Calculated properties

Within r²SCAN+U, SrLaNiFeO6 [R3, no. 146] is found to have a maximum atomic magnetic moment μ_max of 3.30 μB, a spontaneous magnetization of 0.51 T, an abs((N_↑ − N_↓)/(N_↑ + N_↓)) at EF of 100 % and an E(lowest non-FM order) − E(FM) of 28 meV per magnetic atom.
Experiment gives BaFeO2.5 (monoclinic vacancy-ordered perovskite, P21/c) an ordered moment of 3.8 μB (for Fe, 300 K, neutron powder diffraction). Within r²SCAN, Ba2Fe2O5 [Cm] is found to have a maximum atomic magnetic moment μ_max of 3.43 μB, a spontaneous magnetization of 0.00 T and an E(lowest non-FM order) − E(FM) of -332 meV per magnetic atom.
Within r²SCAN+U, Mn7S2Cl10 [C2/m, no. 12] is found to have a maximum atomic magnetic moment μ_max of 4.47 μB, a spontaneous magnetization of 0.00 T and an E(lowest non-FM order) − E(FM) of -18 meV per magnetic atom.
Li2ScVSn2 [P-3m1, no. 164] was studied in r²SCAN, where its maximum atomic magnetic moment μ_max equals 2.58 μB, its spontaneous magnetization equals 0.00 T, its abs((N_↑ − N_↓)/(N_↑ + N_↓)) at EF equals 0.0 % and its E(lowest non-FM order) − E(FM) equals -63.9 meV per magnetic atom.
Within r²SCAN+rVV10, GdNiZnGa3 [Cmcm, no. 63] is found to have a maximum atomic magnetic moment μ_max of 7.10 μB and an E(lowest non-FM order) − E(FM) of -17 meV per magnetic atom.
Ca4U2O9 [Cc, no. 9] was studied in r²SCAN, where its maximum atomic magnetic moment μ_max equals 0.88 μB, its spontaneous magnetization equals 0.00 T and its E(lowest non-FM order) − E(FM) equals -3 meV per magnetic atom.
cubic perovskite RbMnF3 was studied in HSE, where its maximum atomic magnetic moment μ_max equals 4.28 μB, its spontaneous magnetization equals 0.00 T and its E(lowest non-FM order) − E(FM) equals -30 meV per magnetic atom.
Within r²SCAN, Ba2Sr2Mn2Fe2O9 [P4/mmm, no. 123] is found to have a maximum atomic magnetic moment μ_max of 3.61 μB, a spontaneous magnetization of 0.00 T and an E(lowest non-FM order) − E(FM) of -13 meV per magnetic atom.
As measured, CaCr2O4 (Pnma) has an ordered moment of 2.88 μB (for Cr, 1.5 K, neutron powder diffraction). CaCr2O4 spinel was studied in GGA-PBE, where its maximum atomic magnetic moment μ_max equals 2.38 μB, its spontaneous magnetization equals 0.00 T and its E(lowest non-FM order) − E(FM) equals -13 meV per magnetic atom.
In experiments on LaCu3Fe4O12 (Im-3), the ordered moment is 4.03 μB (for Fe, 50 K, neutron powder diffraction). quadruple perovskite LaCu3Fe4O12 was studied in r²SCAN, where its maximum atomic magnetic moment μ_max equals 3.37 μB, its spontaneous magnetization equals 0.82 T, its abs((N_↑ − N_↓)/(N_↑ + N_↓)) at EF equals 93 % and its E(lowest non-FM order) − E(FM) equals 19 meV per magnetic atom.
La2AgHg3 [P6/mmm, no. 191] was studied in r²SCAN, where its maximum atomic magnetic moment μ_max equals 0.08 μB, its spontaneous magnetization equals 0.01 T, its abs((N_↑ − N_↓)/(N_↑ + N_↓)) at EF equals 19 % and its E(lowest non-FM order) − E(FM) equals 2.8 meV per magnetic atom.
Within r²SCAN, LiMn2O3 [Cmc2_1, no. 36] is found to have a maximum atomic magnetic moment μ_max of 3.44 μB, a spontaneous magnetization of 0.00 T and an E(lowest non-FM order) − E(FM) of -91.2 meV per magnetic atom.
Within r²SCAN+rVV10, NiZrI6 [R3, no. 146] (remark: the magnetic order is undecided) is found to have a maximum atomic magnetic moment μ_max of 1.43 μB, a spontaneous magnetization of 0.08 T and an E(lowest non-FM order) − E(FM) of 0.0 meV per magnetic atom.
EuGd2TlN [P4/mmm] was studied in r²SCAN, where its maximum atomic magnetic moment μ_max equals 7.03 μB, its spontaneous magnetization equals 0.00 T, its abs((N_↑ − N_↓)/(N_↑ + N_↓)) at EF equals 0.0 % and its E(lowest non-FM order) − E(FM) equals -5.5 meV per magnetic atom.
Within r²SCAN, MnTeO4 [Cm] is found to have a maximum atomic magnetic moment μ_max of 3.91 μB, a spontaneous magnetization of 0.74 T, an abs((N_↑ − N_↓)/(N_↑ + N_↓)) at EF of 58 % and an E(lowest non-FM order) − E(FM) of 8 meV per magnetic atom.
Ti3CoB2 [Amm2] was studied in r²SCAN (remark: the magnetic order is undecided), where its maximum atomic magnetic moment μ_max equals 1.32 μB, its spontaneous magnetization equals 0.00 T, its abs((N_↑ − N_↓)/(N_↑ + N_↓)) at EF equals 0.0 % and its E(lowest non-FM order) − E(FM) equals -2 meV per magnetic atom.
Measurements on SrCrO3 (tetragonal perovskite, P4/mmm) find an ordered moment of 0.8 μB (for Cr, minority tetragonal phase). SrCrO3 [Pm-3m, no. 221] was studied in r²SCAN+U, where its maximum atomic magnetic moment μ_max equals 1.62 μB, its spontaneous magnetization equals 0.00 T and its E(lowest non-FM order) − E(FM) equals -83.3 meV per magnetic atom.
Within r²SCAN, Fe6AuGa [R-3m, no. 166] is found to have a maximum atomic magnetic moment μ_max of 2.96 μB, a spontaneous magnetization of 1.87 T, an abs((N_↑ − N_↓)/(N_↑ + N_↓)) at EF of 54 % and an E(lowest non-FM order) − E(FM) of 127 meV per magnetic atom.
When MnTiO3 (R-3) is measured, the ordered moment is 4.6 μB (for Mn, neutron diffraction). Within r²SCAN+U, perovskite MnTiO3 is found to have a maximum atomic magnetic moment μ_max of 4.19 μB, a spontaneous magnetization of 0.00 T and an E(lowest non-FM order) − E(FM) of -19 meV per magnetic atom.
In the lab, NiMn2O4 (Fd-3m) shows a saturation moment per atom of 0.0943 μB (cation distribution parameter y = 0.80). Within r²SCAN, NiMn2O4 [Fd-3m, no. 227] is found to have a maximum atomic magnetic moment μ_max of 3.83 μB, a spontaneous magnetization of 0.96 T and an abs((N_↑ − N_↓)/(N_↑ + N_↓)) at EF of 100 %.
ZnCo(SeO3)2 [P21] was studied in r²SCAN+U, where its maximum atomic magnetic moment μ_max equals 2.50 μB, its spontaneous magnetization equals 0.00 T and its E(lowest non-FM order) − E(FM) equals -10 meV per magnetic atom.
CuNiO(SO4) [C2/c, no. 15] was studied in r²SCANh, where its maximum atomic magnetic moment μ_max equals 1.70 μB, its spontaneous magnetization equals 0.00 T and its E(lowest non-FM order) − E(FM) equals -5 meV per magnetic atom.
LiRuO2F2 [P-421m] was studied in r²SCAN, where its maximum atomic magnetic moment μ_max equals 1.19 μB, its spontaneous magnetization equals 0.00 T and its E(lowest non-FM order) − E(FM) equals -218 meV per magnetic atom.
When NaMnO2 (C2/m) is measured, the ordered moment is 2.92 μB (for Mn, neutron powder diffraction). NaMnO2 [P2_1/c, no. 14] was studied in r²SCAN+U, where its maximum atomic magnetic moment μ_max equals 3.33 μB, its spontaneous magnetization equals 0.00 T and its E(lowest non-FM order) − E(FM) equals -21.7 meV per magnetic atom.
Mn4SbTe3 [P-43m, no. 215] was studied in r²SCAN, where its maximum atomic magnetic moment μ_max equals 4.30 μB, its spontaneous magnetization equals 0.00 T, its abs((N_↑ − N_↓)/(N_↑ + N_↓)) at EF equals 0.0 % and its E(lowest non-FM order) − E(FM) equals -30.7 meV per magnetic atom.
KV2F6 [P4/mmm, no. 123] was studied in GGA-PBEsol (remark: the magnetic order is undecided), where its maximum atomic magnetic moment μ_max equals 1.80 μB, its spontaneous magnetization equals 0.00 T, its abs((N_↑ − N_↓)/(N_↑ + N_↓)) at EF equals 0.0 % and its E(lowest non-FM order) − E(FM) equals -3 meV per magnetic atom.
Within r²SCAN, CeIrSi2 [Cmcm, no. 63] is found to have a maximum atomic magnetic moment μ_max of 0.66 μB, a spontaneous magnetization of 0.00 T, an abs((N_↑ − N_↓)/(N_↑ + N_↓)) at EF of 0.0 % and an E(lowest non-FM order) − E(FM) of -5 meV per magnetic atom.
TlRuO4 [C2/c, no. 15] was studied in r²SCAN, where its maximum atomic magnetic moment μ_max equals 0.86 μB, its spontaneous magnetization equals 0.00 T, its abs((N_↑ − N_↓)/(N_↑ + N_↓)) at EF equals 0.0 % and its E(lowest non-FM order) − E(FM) equals -15 meV per magnetic atom.
Within r²SCAN+U, Rb2MoBr4 [P4/mmm, no. 123] is found to have a maximum atomic magnetic moment μ_max of 2.90 μB, a spontaneous magnetization of 0.00 T and an E(lowest non-FM order) − E(FM) of -34 meV per magnetic atom.
GdP [Fm-3m] was studied in GGA-PBE, where its maximum atomic magnetic moment μ_max equals 6.94 μB, its spontaneous magnetization equals 1.73 T, its abs((N_↑ − N_↓)/(N_↑ + N_↓)) at EF equals 46 % and its E(lowest non-FM order) − E(FM) equals 3.4 meV per magnetic atom.
KNa3Co2O6 [P1] was studied in r²SCAN, where its maximum atomic magnetic moment μ_max equals 2.80 μB, its spontaneous magnetization equals 0.00 T and its E(lowest non-FM order) − E(FM) equals -306 meV per magnetic atom.
Within r²SCAN+rVV10, Mg2CrF6 [Pmn21] is found to have a maximum atomic magnetic moment μ_max of 3.12 μB, a spontaneous magnetization of 0.00 T and an E(lowest non-FM order) − E(FM) of -7 meV per magnetic atom.